Calculated properties

## D022 TaPd3 in I4/mmm, biaxial ε∥ = +3%, (001) plane
HSE results
remark: without LO-TO splitting
highest zone-center phonon frequency: 199 cm-1

## Mn3Pt in Pm-3m
rMS-RPBEl results
density of states within about 0.2 eV of the Fermi level: 1.013 states/eV per atom
mean Fermi velocity: 3.742 10⁵ m/s
spin polarisation near the Fermi level: 6.29 %
largest spin moment on one atom: 1.079 μB
expt.: ordered moment = 3 μB (for Mn, give or take 0.3, at 77 K, by neutron diffraction, on a powder)

## delta-AuSn in P63/mmc, [0001] axis strained by +1%, remaining dimensions unchanged
HSE12 results
density of states within about 0.2 eV of the Fermi level: 0.312 states/eV per atom
mean Fermi velocity: 11.94 10⁵ m/s
energy relative to the unstrained cell: 0.957 meV/atom
uniaxial stress, positive in tension: 1.471 GPa

## tetragonal Au3Si in I4/mcm
RPA@r2SCAN results
remark: doubtful: it includes the strain energy of another functional's geometry
formation energy: 0.21 eV/atom

## Nb3Ru in Fm-3m, at 10 GPa
HISS results
lowest optical phonon at the zone centre (negative if imaginary): 220.7 cm⁻¹

## orthorhombic Pd3Sn in Pmmn
HSE results
formation energy: -0.67 eV/atom

## In3GaS4 in Cmcm
GGA-PBEsol results
transverse speed of sound in a polycrystal: 1.611 km/s
elastic Debye temperature: 185.1 K

## rhombohedral SrSnSe2 in R-3m
r²SCAN results
mean electron effective mass: 0.24 m_e

## Ti2Pt in I4/mmm
HSE results
remark: without LO-TO splitting
highest zone-center phonon frequency: 346 cm-1

## tetragonal Nb4Rh4Ga2BiSb in I-4
r²SCAN results
remark: doubtful
mean electron effective mass: 0.24 m_e

## CuAl2-type Ta2Ni, biaxial ε∥ = -1.5%, (001) plane
EAM (force field) results
remark: without LO-TO splitting
highest zone-center phonon frequency: 292 cm-1

## tetragonal W2C in I4/mcm
HSE results
density of states within about 0.2 eV of the Fermi level: 0.357 states/eV per atom

## AgGaC4N4 in P-43m
r²SCAN results
formation energy: 0.36 eV/atom

## hexagonal RbICl2 in P63/mmc
r2SCANh+SOC results
computed band gap: 2.99 eV

## tetragonal InGa6Sb7 in I-4m2
HISS results
computed band gap: 0.90 eV

## trigonal RbNa5P2 in P3m1
r²SCAN results
remark: without LO-TO splitting
highest zone-center phonon frequency: 250 cm-1

## tetragonal MgZnS2 in P-4m2
PBEsol on HSE06 bands with spin–orbit coupling results
remark: doubtful
hole mobility at 300 K (in the basal plane): 19.81 cm²/(V s)
hole mobility at 300 K (along c): 18.40 cm²/(V s)
hole mobility at 300 K (in the strained plane, on average): 19.81 cm²/(V s)
hole mobility at 300 K (normal to the strained plane): 18.40 cm²/(V s)

## tetragonal MgZn2O3 in P-4m2
HISS+SOC results
computed smallest direct gap: 3.869 eV
expt.: MgZn2O3 (alloy, P63mc): band gap = 3.99 eV (film, optical transmission)

## trigonal SrLaAg2Ga2 in P-3m1
r2SCAN+D3(BJ)-ATM results
density of states within about 0.2 eV of the Fermi level: 0.875 states/eV per atom

## tetragonal Sr2CaGaN3 in P4/mmm, applied [110]–[001] shear of +3.6%
r²SCAN results
mean distance to the nearest neighbour: 2.161 Å
shortest distance from Sr to its first shell of neighbours: 2.395 Å
longest distance from Sr to its first shell of neighbours: 2.690 Å

## tetragonal YPd2Ge2 in I4/mmm
GGA-PBEsol results
volume: 17.8 Å³/atom

## W2RuPt in P4/mmm
HSE results
density of states within about 0.2 eV of the Fermi level: 0.350 states/eV per atom
mean Fermi velocity: 8.409 10⁵ m/s

## tetragonal MgCuN in P42/mmc
GGA-PBEsol results
remark: without LO-TO splitting
highest zone-center phonon frequency: 916 cm-1

## InAs in P42/mnm
GGA-PBEsol results
volume: 29.8 Å³/atom
expt.: InAs (F-43m): volume = 27.79 Å³/atom (diffraction)

## trigonal Ca3Hf2PbO9 in P-3m1
r²SCAN results
lowest optical phonon at the zone centre (negative if imaginary): -213.8 cm⁻¹
mean electronic relative permittivity: 4.127
long-wavelength refractive index (mean over directions): 2.031
birefringence (extraordinary less ordinary index): 0.007

## orthorhombic La2CuAsS5 in Ima2, lattice parameters set to La2CuSbS5 values
HSE results
lowest optical phonon at the zone centre (negative if imaginary): -44.89 cm⁻¹

## orthorhombic RuIr5 in Cmmm
PBEsol+SOC results
density of states within about 0.2 eV of the Fermi level: 0.900 states/eV per atom

## Cd5Cu in P4/mmm
HSE results
remark: doubtful: it relaxed to a cell whose proportions differ from the given one's by over 8%
formation energy: 0.01 eV/atom

## rhombohedral CdSnAsSb in R3m, +4.5% axial strain in the [0001] direction
HSE12 results
energy relative to the unstrained cell: 12.10 meV/atom
uniaxial stress, positive in tension: 2.506 GPa

## tetragonal SnGe7C2 in I-4m2
GGA-PBEsol results
lowest optical phonon at the zone centre (negative if imaginary): 30.63 cm⁻¹

## cubic Co3Ge in Pm-3m
WC results
net magnetic moment: 0.77 μB/atom

## Ag2SrSnCl6 in R3
r2SCAN+SOC results
remark: doubtful
hole mass (harmonic mean over directions): 1.738 m_e